Task: estimate the r2SCAN+rVV10 result for cubic SnSe2 in Fd-3m.
Answer: highest phonon frequency 246 cm-1, highest longitudinal phonon frequency at gamma 245 cm-1, mean phonon frequency 137 cm-1, Debye temperature of the mean phonon frequency 264 K, widest phonon gap 8 cm-1 and zero point energy 25.6 meV/atom
Experiment gives SnSe2 (1T, CdI2-type, P-3m1) a Debye temperature of 180 K (powder, calorimetric, low-temperature heat capacity).